First-principles data

Task: estimate the r2SCAN+rVV10 result for SnS2O8 in C2/m.
Answer: shortest distance from O to its first shell of neighbours 1.414 Å and longest distance from O to its first shell of neighbours 1.527 Å

Q: What does DFT-HSE06 give for CsNa2Bi in Fm-3m (on the lattice of CsNa2Sb)?
A: The calculated band gap is 0.71 eV.

Task: estimate the vdW-DF-C09 result for double perovskite LiLa2TaO6.
Answer: calculated smallest direct gap 4.041 eV

Task: estimate the r2SCAN+rVV10 result for GeBiSbTe4 in Cm, #8 ((100)-plane biaxial strain: -2.4%).
Answer: calculated band gap 0.24 eV
In experiments on unstrained GeBiSbTe4 (trigonal, R-3m), the band gap is 0.2 eV.

Task: estimate the DFT-r2SCAN result for CdCoAl4O8 in F-43m, #216.
Answer: lattice constant a 8.242 Å, density 4.831 g/cm³ and mean distance to the nearest neighbour 1.936 Å

Q: What does DFT-PBEsol give for MgCd2Te3 in Cc, #9 (ε_[010] = -0.5%, uniaxial)?
A: The hole mass (harmonic mean over directions) is 0.280 m_e, the energy relative to the unstrained cell is 0.122 meV/atom and the uniaxial stress, positive in tension is -0.190 GPa.

Q: What does rVV10 give for VFeCo6 in P-6m2 (remark: doubtful)?
A: The net moment is 1.01 μB/atom.

Q: What does r2SCAN+rVV10 give for NiSeBr in C2/m, #12?
A: The energy of formation is -0.45 eV/atom.

Q: What does HSEsol give for WMo2Ni in R-3m, #166?
A: The calculated band gap is 0.00 eV.

Task: estimate the MACE-MPA-0 (machine-learned potential) result for Ga2CuAgO4 in P-6m2.
Answer: lowest optical phonon at the zone centre (negative if imaginary) 47.18 cm⁻¹

Task: estimate the PET-OMat-S (machine-learned potential) result for LaAu4Sn3 in P4/mmm, #123.
Answer: volume 24.5 Å³/atom

Q: What does mBEEF give for L12 TiPd3 ((111)-plane biaxial strain: +2.4%)?
A: The volume is 15.0 Å³/atom.
Measurements on unstrained TiPd3 (Pm-3m) find a volume of 13.94 Å³/atom (diffraction).

Task: estimate the HSE06+D3 result for HfZr2Se6 in P-31m, #162 (P-31m site ordering, fraction of unlike pairs = 33%).
Answer: volume 25.8 Å³/atom

Q: What does GW (G0W0 from HSE06) give for LaY2Al3O9 in Cm, #8?
A: The calculated band gap is 4.40 eV.

Q: What does PET-OMat-S (machine-learned potential) give for PbPr2Sc2O7 in I4/mmm?
A: The volume is 14.4 Å³/atom.

Task: estimate the MS-B86bl result for BaMoF6 in R-3.
Answer: spin polarisation near the Fermi level 100 % and largest spin moment on one atom 1.741 μB

Task: estimate the DFT-r2SCAN result for WOF4 (tungsten oxytetrafluoride) in C2/c, #15 (remark: doubtful: it includes the strain energy of another functional's geometry).
Answer: energy of formation -2.76 eV/atom
In experiments on WOF4 (C2/m), the formation enthalpy is -1407 kJ/mol (298 K).

Q: What does MACE-MPA-0 (machine-learned potential) give for Fe5Co4Mn in P4/mmm, #123?
A: The bulk modulus is 179 GPa.

Task: estimate the DFT-HSE06 result for simple cubic barium bismuthate (2 GPa).
Answer: density of states within about 0.2 eV of the Fermi level 0.119 states/eV per atom

Q: What does rVV10 give for GaBNSb in Cmm2, #35?
A: The volume is 18.8 Å³/atom.

Task: estimate the DFT-r2SCAN result for BeHg3SeTe3 in Amm2, #38.
Answer: shear modulus (Hill average) 17.42 GPa, Young's modulus (Hill average) 46.41 GPa, Poisson's ratio (Hill average) 0.332, longitudinal speed of sound in a polycrystal 3.079 km/s, transverse speed of sound in a polycrystal 1.545 km/s and elastic Debye temperature 165.1 K

Q: What does PBE0 give for Xe in P63/mmc (at 1.5 GPa)?
A: The calculated smallest direct gap is 8.142 eV.
Experimentally, Xe (solid, Fm-3m) at ambient pressure has a band gap of 9.3 eV (55 K).

Task: estimate the DFT-HSE06 result for LiOsCl6 in R-3.
Answer: calculated band gap 1.76 eV

Q: What does DFT (LDA) give for Ni4Rh in I4/m?
A: The net moment is 0.63 μB/atom.